Relaxed structures from a DFT study of P on O's site in LiTaO3 (R3c)

They can include metastable forms and reference structures, such as a clean host or a free molecule. Learned potentials proposed many of the starting structures, and made any amorphous part.

A periodic cell (Li16O47PTa16, charge +7), relaxed in r2SCAN with forces of up to 0.20 eV/Å left:
80
Lattice="5.1374 -8.8982 0 -5.1374 -8.8982 0 -5.1374 -2.9661 -9.201" pbc="T T T"
Li -7.669 -7.413 -9.116
Ta -2.535 -10.414 -8.926
Ta -7.614 -10.299 -8.561
Ta -5.061 -14.931 -8.461
Ta -5.167 -6.003 -8.44
O -6.762 -15.256 -7.473
O -1.651 -15.078 -7.481
O -6.664 -11.685 -7.469
O -7.026 -8.845 -7.477
O -4.154 -19.319 -7.434
O -4.078 -16.16 -7.402
O -4.527 -13.367 -7.438
O -4.135 -7.315 -7.427
O -4.629 -4.405 -7.377
Li -7.705 -13.448 -7.282
O -3.916 -10.616 -7.253
O -1.952 -9.267 -7.265
O -1.752 -11.655 -7.238
Li -2.632 -13.444 -7.103
Li -5.138 -8.943 -6.917
Li -5.119 -17.646 -6.811
Ta 0.198 -11.709 -6.405
Ta -5.264 -11.961 -6.214
P -2.56 -10.511 -6.218
Ta -2.569 -7.414 -6.182
Ta -2.491 -16.344 -6.137
O -3.252 -11.786 -5.269
O -1.073 -10.528 -5.287
O -3.286 -9.223 -5.303
O -2.987 -14.636 -5.219
O -6.119 -13.267 -5.163
O -5.759 -10.433 -5.158
O -5.975 -7.737 -5.179
O -0.932 -7.734 -5.178
O -3.577 -17.598 -5.134
O -3.216 -6.015 -5.121
O -3.615 -3.195 -5.13
Li -5.09 -14.919 -4.84
Li 2.535 -10.382 -4.542
Li -5.047 -6.203 -4.434
Li -2.505 -10.358 -3.915
Ta -5.152 -9.054 -3.851
Ta -2.565 -4.493 -3.887
Ta 0.013 -8.827 -3.78
Ta -2.686 -13.32 -3.747
O -1.527 -14.591 -2.963
Li -2.477 -16.327 -2.907
O 0.922 -13.59 -2.909
O -4.268 -13.489 -2.858
O 1.017 -10.242 -2.924
O -4.509 -7.445 -2.93
O 0.696 -7.345 -2.873
O -1.927 -2.985 -2.897
O -1.591 -18.082 -2.846
O -1.912 -11.834 -2.824
O -1.585 -9.138 -2.771
O -1.583 -5.807 -2.844
O -4.103 -10.217 -2.741
Li -2.614 -7.483 -2.415
Li -0.002 -11.863 -2.333
Li -0.033 -2.926 -2.181
Ta 0.081 -14.803 -1.624
Ta 2.548 -10.529 -1.606
Ta -0.092 -5.929 -1.59
Ta -2.52 -10.412 -1.405
Li -5.074 -9.03 -0.836
O -0.913 -16.263 -0.655
O 1.554 -11.8 -0.587
O 1.864 -8.963 -0.552
O -3.426 -6.16 -0.626
O 1.683 -6.085 -0.599
O -0.625 -4.438 -0.553
O -0.962 -1.774 -0.582
O -0.628 -13.421 -0.53
O -0.904 -10.657 -0.464
O -3.174 -8.877 -0.467
O -0.885 -7.296 -0.517
O -3.547 -11.688 -0.433
Li -0.017 -9.025 -0.051
Li -2.549 -13.282 -0.028

A periodic cell (Li16O47PTa16, charge +1), relaxed in r2SCAN with forces of up to 0.27 eV/Å left:
80
Lattice="5.1374 -8.8982 0 -5.1374 -8.8982 0 -5.1374 -2.9661 -9.201" pbc="T T T"
Li -5.204 -11.903 -9.184
Li -2.567 -16.294 -9.148
Ta -2.598 -10.581 -8.552
Ta -5.121 -14.821 -8.473
Ta -7.654 -10.379 -8.49
Ta -5.128 -6.022 -8.51
Li -5.018 -17.836 -7.854
O -1.55 -11.895 -7.702
O -4.163 -19.581 -7.607
O -4.049 -7.302 -7.551
O -4.384 -4.45 -7.639
O -4.09 -16.158 -7.539
O -6.766 -15.138 -7.5
O -1.596 -15.048 -7.505
O -4.503 -13.312 -7.493
O -6.662 -11.727 -7.539
O -4.17 -10.592 -7.459
O -7.034 -8.868 -7.476
O -1.653 -9.193 -7.069
Li -7.608 -13.383 -6.969
Li -2.578 -13.41 -6.853
Li -5.087 -8.884 -6.85
Ta 0.097 -12.071 -6.305
Ta -2.587 -16.333 -6.157
Ta -5.168 -11.852 -6.161
Ta -2.573 -7.347 -6.081
P -1.127 -10.084 -5.69
O -3.191 -14.757 -5.227
O -6.189 -13.19 -5.22
O -0.985 -13.211 -5.218
O -3.561 -12.123 -5.175
O -5.797 -10.329 -5.183
O -3.633 -8.676 -5.185
O -6.059 -7.587 -5.183
O -3.289 -5.844 -5.192
O -3.513 -3.148 -5.191
O -3.517 -17.574 -5.108
O -0.984 -7.413 -5.055
Li -0.043 -14.827 -4.551
Li 2.494 -10.365 -4.607
Li -5.089 -14.743 -4.54
Li -2.956 -10.457 -4.373
Ta -2.566 -13.334 -3.884
Ta -5.189 -8.851 -3.868
Ta -2.558 -4.451 -3.857
Ta -0.014 -8.812 -3.843
O -1.921 -11.768 -2.968
O 0.958 -10.221 -2.963
O -1.674 -17.96 -2.866
O -1.559 -14.655 -2.894
O -4.187 -13.527 -2.875
O 0.922 -13.519 -2.879
O -4.152 -10.181 -2.906
O -4.492 -7.356 -2.871
O 0.7 -7.261 -2.914
O -1.572 -5.724 -2.858
O -1.917 -2.892 -2.932
O -1.603 -9.049 -2.796
Li -2.557 -16.276 -2.352
Li -5.107 -11.839 -2.255
Li -0.018 -11.819 -2.297
Li -2.548 -7.41 -2.241
Ta 0.012 -14.807 -1.603
Ta -2.569 -10.362 -1.577
Ta 2.577 -10.432 -1.625
Ta 0.059 -5.939 -1.558
O -3.586 -11.718 -0.669
O 1.542 -11.706 -0.631
O -0.946 -10.628 -0.578
O 1.861 -8.871 -0.629
O -3.192 -8.833 -0.637
O -0.972 -7.255 -0.621
O -0.652 -4.408 -0.616
O -0.952 -1.731 -0.639
O -0.992 -16.087 -0.524
O -0.653 -13.347 -0.541
O -3.521 -6.11 -0.537
O 1.673 -6.122 -0.512
Li -2.581 -13.269 -0.045
Li -5.104 -8.925 -0.013

A periodic cell (Li16O47PTa16, atomic moments summing to 0.6 μB), relaxed in r2SCAN with forces of up to 0.18 eV/Å left:
80
Lattice="5.1374 -8.8982 0 -5.1374 -8.8982 0 -5.1374 -2.9661 -9.201" pbc="T T T"
Li -2.548 -16.295 -9.161
Li -10.246 -11.9 -9.199
Li -5.182 -11.898 -9.189
Ta -5.123 -14.829 -8.47
Ta -2.594 -10.535 -8.531
Ta -7.647 -10.384 -8.493
Ta -5.134 -6.003 -8.51
Li -5.029 -17.855 -7.87
O -1.559 -11.872 -7.679
O -4.151 -19.6 -7.621
O -4.399 -4.468 -7.6
O -4.106 -16.17 -7.527
O -6.775 -15.11 -7.501
O -1.612 -15.059 -7.51
O -4.497 -13.319 -7.489
O -6.661 -11.733 -7.534
O -4.191 -10.595 -7.47
O -7.034 -8.872 -7.477
O -4.06 -7.297 -7.547
O -1.731 -9.149 -7.141
Li -7.646 -13.363 -6.934
Li -2.568 -13.408 -6.862
Li -5.084 -8.879 -6.859
Ta 0.059 -12.02 -6.273
Ta -2.586 -16.334 -6.158
Ta -5.161 -11.856 -6.16
Ta -2.57 -7.345 -6.09
P -1.063 -10.05 -5.7
O -3.205 -14.764 -5.229
O -6.166 -13.191 -5.21
O -1.007 -13.234 -5.226
O -3.545 -12.104 -5.176
O -5.795 -10.332 -5.183
O -3.628 -8.675 -5.181
O -6.058 -7.593 -5.184
O -3.295 -5.849 -5.19
O -3.477 -3.167 -5.196
O -3.497 -17.58 -5.099
O -0.987 -7.371 -5.059
Li -0.039 -14.827 -4.567
Li 2.49 -10.38 -4.584
Li -5.092 -14.746 -4.519
Li -2.893 -10.434 -4.366
Ta -2.559 -13.341 -3.891
Ta -5.18 -8.861 -3.868
Ta -0.042 -8.853 -3.904
Ta -2.571 -4.432 -3.87
O -1.649 -17.957 -2.852
O -1.562 -14.665 -2.894
O -4.192 -13.528 -2.893
O 0.913 -13.513 -2.877
O -1.923 -11.791 -2.947
O -4.148 -10.194 -2.909
O 1.005 -10.195 -2.91
O -4.486 -7.354 -2.876
O 0.677 -7.273 -2.912
O -1.587 -5.72 -2.858
O -1.91 -2.895 -2.922
O -1.62 -9.076 -2.818
Li -2.587 -16.292 -2.344
Li -0.004 -11.795 -2.337
Li -2.538 -7.416 -2.261
Li 0.015 -2.951 -2.238
Ta 0.011 -14.812 -1.604
Ta -2.565 -10.367 -1.575
Ta 2.559 -10.417 -1.615
Ta 0.053 -5.955 -1.59
O -3.579 -11.719 -0.661
O 1.55 -11.71 -0.612
O -0.935 -10.625 -0.58
O 1.877 -8.863 -0.621
O -3.192 -8.839 -0.64
O -0.978 -7.267 -0.626
O -0.641 -4.412 -0.622
O -0.941 -1.726 -0.628
O -0.979 -16.095 -0.527
O -0.657 -13.354 -0.529
O -3.522 -6.11 -0.538
O 1.67 -6.127 -0.536
Li -2.597 -13.285 -0.026

A periodic cell (Li38O113PTa38, charge +7), relaxed in r2SCAN with forces of up to 0.13 eV/Å left:
190
Lattice="7.706 10.3812 4.6005 12.8434 -1.483 -4.6005 -5.1374 11.8642 -4.6005" pbc="T T T"
O 8.652 11.838 -7.562
O 8.202 8.973 -7.437
O 5.929 10.615 -7.288
Li 5.052 8.805 -7.171
Li 10.278 8.85 -6.893
Li 7.722 13.502 -6.9
Ta 7.898 10.572 -6.496
P 5.147 11.789 -6.276
Ta 10.252 5.958 -6.18
Ta 2.456 10.323 -6.25
Ta 10.24 14.797 -6.178
O 6.614 11.755 -5.354
O 4.436 13.077 -5.366
O 4.705 7.723 -5.32
O 4.434 10.528 -5.328
O 9.172 13.443 -5.265
O 12.186 2.952 -5.193
O 9.251 4.628 -5.211
O 6.793 5.726 -5.187
O 11.886 5.694 -5.193
O 9.593 7.498 -5.24
O 11.753 9.069 -5.212
O -0.849 10.151 -5.243
O 9.16 10.232 -5.168
O 1.965 11.888 -5.224
O 12.182 11.919 -5.199
O 6.77 14.576 -5.229
O 11.897 14.618 -5.202
O 9.62 16.314 -5.18
O 11.824 17.931 -5.205
O 1.672 9.044 -5.147
Li 10.276 3.067 -4.76
Li 2.551 7.351 -4.582
Li 12.793 7.408 -4.56
Li 0.048 11.793 -4.57
Li 7.677 16.335 -4.571
Li 12.839 16.308 -4.603
Li 10.242 11.868 -4.538
Li 7.838 7.21 -4.403
Li 5.145 11.872 -3.999
Ta -2.411 13.381 -3.999
Ta 15.4 17.743 -3.975
Ta 7.728 4.397 -3.883
Ta 12.855 4.435 -3.916
Ta 10.22 8.884 -3.856
Ta 12.798 13.39 -3.894
Ta 10.241 17.753 -3.876
Ta -0.003 8.903 -3.834
Ta 5.009 8.905 -3.758
Ta 2.495 13.276 -3.843
Ta 7.696 13.433 -3.828
O 6.095 7.629 -2.957
O 8.545 8.651 -2.955
O 13.763 17.57 -2.975
O 5.79 1.539 -2.949
O 8.722 3.043 -2.906
O 3.609 3.142 -2.915
O 13.861 3.137 -2.923
O 11.184 4.082 -2.923
O 6.077 4.249 -2.907
O 3.219 6.039 -2.946
O 8.332 5.951 -2.907
O 13.422 5.954 -2.922
O 1.001 7.577 -2.891
O 11.216 7.586 -2.903
O -1.638 8.702 -2.893
O 13.715 8.665 -2.906
O 3.424 8.766 -2.879
O 5.802 10.423 -2.911
O 10.858 10.439 -2.943
O 16.025 10.419 -2.917
O 0.616 10.455 -2.912
O -1.608 12.029 -2.899
O 3.57 12.014 -2.865
O 8.667 12.031 -2.934
O 13.808 12.02 -2.91
O 0.91 13.14 -2.907
O 6.064 13.13 -2.864
O 16.334 13.149 -2.894
O 11.176 13.155 -2.912
O 3.229 14.821 -2.947
O -1.907 14.878 -2.922
O 8.364 14.87 -2.895
O 13.473 14.898 -2.889
O 1.006 16.446 -2.935
O 6.152 16.458 -2.915
O 16.417 16.502 -2.926
O 3.481 17.554 -2.933
O 8.6 17.583 -2.905
O 10.888 19.351 -2.942
O 11.268 16.528 -2.845
O 8.933 -0.164 -2.713
O 10.914 1.146 -2.723
Li 12.758 10.351 -2.366
Li 7.666 1.449 -2.314
Li 5.138 5.943 -2.261
Li 15.358 5.906 -2.263
Li -0.027 5.966 -2.335
Li 10.263 5.962 -2.272
Li 7.697 10.359 -2.306
Li 15.428 14.837 -2.285
Li 7.642 19.243 -2.299
Li 2.483 10.434 -2.176
Li -0.009 14.844 -2.231
Li 5.153 14.834 -2.236
Li 10.302 14.861 -2.222
Ta 0.092 3.035 -1.668
Ta 17.971 7.286 -1.664
Ta 15.309 11.877 -1.673
Ta 5.223 2.98 -1.624
Ta 10.271 3.013 -1.607
Ta 12.804 7.386 -1.57
Ta 10.224 11.879 -1.608
Ta 2.58 16.254 -1.611
Ta 12.91 16.357 -1.603
Ta 5.199 20.765 -1.57
Ta 2.526 7.373 -1.535
Ta 7.71 7.383 -1.543
Ta -0.066 11.849 -1.54
Ta 5.121 11.863 -1.481
Ta 7.693 16.343 -1.531
O 6.892 2.692 -0.67
O 1.699 2.762 -0.655
O 11.769 6.047 -0.653
O 1.975 0.05 -0.614
O 4.23 1.618 -0.617
O 9.593 4.387 -0.568
O 4.503 4.453 -0.613
O 1.547 6.038 -0.611
O 6.665 6.079 -0.642
O 14.446 7.145 -0.629
O 4.19 7.181 -0.619
O 9.334 7.176 -0.605
O 1.903 8.923 -0.598
O 7.053 8.925 -0.607
O 12.211 8.928 -0.597
O 17.247 8.871 -0.605
O 9.267 10.531 -0.624
O 14.463 10.534 -0.591
O 19.649 10.474 -0.637
O 1.603 11.62 -0.611
O 11.915 11.651 -0.65
O 17.077 11.737 -0.632
O 9.657 13.402 -0.6
O 14.763 13.387 -0.615
O 1.546 14.991 -0.613
O 6.686 15.001 -0.612
O 11.856 15.085 -0.596
O 4.215 16.078 -0.63
O 9.346 16.099 -0.609
O 1.95 17.834 -0.644
O 7.073 17.869 -0.594
O 4.164 19.485 -0.563
O 1.615 20.559 -0.622
O 4.14 10.532 -0.545
O 6.762 11.669 -0.543
O 4.476 13.354 -0.529
Li 15.306 8.794 -0.134
Li 5.121 8.848 -0.012
Li 10.295 8.88 0.013
Li 2.527 13.329 -0.03
Li 7.707 13.381 -0.017
Li 12.833 13.379 -0.022
Li 5.133 17.79 0.041
Li 2.573 4.429 0.059
Li 7.677 4.435 0.054
Ta 17.997 10.37 0.212
Ta 12.814 10.442 0.639
Ta 5.096 5.859 0.708
Ta 7.723 10.343 0.694
Ta 2.51 10.352 0.744
Ta 5.139 14.864 0.742
Ta 10.341 14.851 0.707
Ta 10.281 5.913 0.756
Li 5.137 11.859 1.563
O 3.474 5.699 1.701
O 5.779 7.427 1.667
O 10.907 7.447 1.69
O 3.543 9.039 1.699
O 13.905 9.109 1.685
O 6.089 10.153 1.724
O 11.225 10.157 1.675
O 8.351 11.87 1.718
O 6.164 13.526 1.683
O 8.649 14.65 1.681
O 5.772 16.389 1.695
O 8.701 9.079 1.761
Li 7.729 7.368 2.233
Li 10.293 11.866 2.205
Li 7.783 10.308 3.622

A periodic cell (Li16O47PTa16, charge +7), relaxed in HSE06 with forces of up to 0.24 eV/Å left:
80
Lattice="5.1374 -8.8982 0 -5.1374 -8.8982 0 -5.1374 -2.9661 -9.201" pbc="T T T"
Li -7.672 -7.413 -9.123
Ta -2.541 -10.412 -8.927
Ta -7.613 -10.301 -8.561
Ta -5.065 -14.931 -8.46
Ta -5.165 -6.003 -8.443
O -6.755 -15.274 -7.471
O -1.636 -15.083 -7.478
O -6.65 -11.669 -7.463
O -7.04 -8.849 -7.474
O -4.147 -19.341 -7.424
O -4.074 -16.143 -7.401
O -4.541 -13.37 -7.436
O -4.129 -7.3 -7.425
O -4.634 -4.398 -7.375
Li -7.695 -13.452 -7.293
O -3.903 -10.62 -7.25
O -1.95 -9.273 -7.261
O -1.75 -11.653 -7.237
Li -2.64 -13.452 -7.108
Li -5.138 -8.94 -6.921
Li -5.108 -17.646 -6.822
Ta 0.196 -11.716 -6.404
Ta -5.254 -11.954 -6.211
P -2.542 -10.515 -6.223
Ta -2.564 -7.421 -6.177
Ta -2.491 -16.342 -6.138
O -3.248 -11.789 -5.268
O -1.077 -10.538 -5.295
O -3.281 -9.225 -5.306
O -2.976 -14.639 -5.208
O -6.119 -13.243 -5.153
O -5.747 -10.434 -5.154
O -5.986 -7.743 -5.173
O -0.932 -7.736 -5.178
O -3.578 -17.579 -5.13
O -3.197 -6.026 -5.112
O -3.64 -3.202 -5.121
Li -5.092 -14.913 -4.85
Li 2.529 -10.381 -4.553
Li -5.04 -6.217 -4.436
Li -2.502 -10.365 -3.928
Ta -2.568 -4.493 -3.887
Ta -5.157 -9.056 -3.848
Ta 0.014 -8.817 -3.775
Ta -2.685 -13.322 -3.744
O -1.532 -14.58 -2.957
Li -2.481 -16.331 -2.913
O 0.931 -13.606 -2.906
O -4.256 -13.498 -2.853
O 1.017 -10.224 -2.921
O -4.523 -7.451 -2.923
O 0.68 -7.341 -2.871
O -1.948 -2.985 -2.895
O -1.582 -18.088 -2.845
O -1.922 -11.837 -2.824
O -1.578 -9.141 -2.775
O -1.582 -5.792 -2.838
O -4.102 -10.204 -2.74
Li -2.619 -7.487 -2.427
Li -0.003 -11.862 -2.346
Li -0.035 -2.927 -2.193
Ta 0.078 -14.805 -1.621
Ta 2.548 -10.528 -1.604
Ta -0.098 -5.925 -1.588
Ta -2.52 -10.409 -1.409
Li -5.073 -9.028 -0.848
O -0.924 -16.25 -0.646
O 1.551 -11.782 -0.582
O -3.439 -6.172 -0.62
O 1.673 -6.094 -0.594
O -0.97 -1.779 -0.585
O -0.615 -13.424 -0.531
O -0.918 -10.669 -0.466
O 1.873 -8.959 -0.548
O -3.158 -8.88 -0.468
O -0.891 -7.283 -0.513
O -0.612 -4.438 -0.549
O -3.551 -11.671 -0.433
Li -0.022 -9.034 -0.064
Li -2.551 -13.277 -0.045

A periodic cell (Li16O47PTa16, charge +7), relaxed in DD-RSH-CAM with forces of up to 0.16 eV/Å left:
80
Lattice="5.1374 -8.8982 0 -5.1374 -8.8982 0 -5.1374 -2.9661 -9.201" pbc="T T T"
Li -2.537 -16.304 -9.127
Ta -2.543 -10.415 -8.917
Ta -7.615 -10.295 -8.56
Ta -5.064 -14.929 -8.46
Ta -5.16 -6.001 -8.44
O -6.744 -15.295 -7.474
O -1.623 -15.085 -7.467
O -6.632 -11.649 -7.468
O -7.057 -8.843 -7.469
O -4.132 -19.355 -7.414
O -4.063 -16.125 -7.399
O -4.559 -13.371 -7.43
O -4.116 -7.282 -7.418
O -4.64 -4.396 -7.39
Li -7.685 -13.455 -7.32
O -1.954 -9.291 -7.255
O -1.756 -11.646 -7.231
O -3.892 -10.627 -7.239
Li -2.652 -13.453 -7.116
Li -5.14 -8.927 -6.928
Li -5.093 -17.64 -6.833
Ta 0.193 -11.722 -6.411
Ta -5.251 -11.944 -6.213
P -2.544 -10.521 -6.218
Ta -2.553 -7.438 -6.18
Ta -2.487 -16.337 -6.138
O -3.251 -11.787 -5.273
O -1.092 -10.549 -5.31
O -3.265 -9.232 -5.314
O -2.968 -14.635 -5.203
O -6.126 -13.22 -5.153
O -5.992 -7.756 -5.166
O -0.927 -7.748 -5.178
O -3.582 -17.558 -5.121
O -5.737 -10.432 -5.147
O -3.164 -6.05 -5.101
O -3.663 -3.227 -5.118
Li -5.105 -14.907 -4.87
Li 2.515 -10.382 -4.561
Li -5.017 -6.251 -4.434
Li -2.502 -10.369 -3.938
Ta -2.571 -4.496 -3.891
Ta -5.166 -9.062 -3.839
Ta 0.015 -8.803 -3.767
Ta -2.687 -13.331 -3.732
Li -2.479 -16.331 -2.917
O -1.53 -14.57 -2.947
O 0.939 -13.631 -2.905
O 1.023 -10.202 -2.917
O -4.538 -7.457 -2.918
O 0.668 -7.338 -2.861
O -1.979 -2.987 -2.892
O -1.581 -18.098 -2.842
O -4.248 -13.507 -2.842
O -1.939 -11.834 -2.826
O -1.575 -9.151 -2.781
O -1.573 -5.77 -2.83
O -4.098 -10.194 -2.738
Li -0.007 -11.859 -2.368
Li -2.624 -7.487 -2.444
Li -0.042 -2.924 -2.203
Ta 0.079 -14.807 -1.617
Ta 2.548 -10.529 -1.6
Ta -0.099 -5.919 -1.582
Ta -2.522 -10.405 -1.411
Li -5.072 -9.025 -0.844
O -0.937 -16.238 -0.647
O 1.544 -11.764 -0.575
O -3.453 -6.184 -0.61
O 1.659 -6.108 -0.579
O -0.972 -1.792 -0.593
O -0.595 -13.419 -0.533
O -0.929 -10.679 -0.46
O 1.886 -8.96 -0.546
O -3.141 -8.876 -0.47
O -0.906 -7.262 -0.514
O -0.598 -4.435 -0.54
O -3.555 -11.657 -0.434
Li -2.549 -13.269 -0.066
Li -0.026 -9.039 -0.087
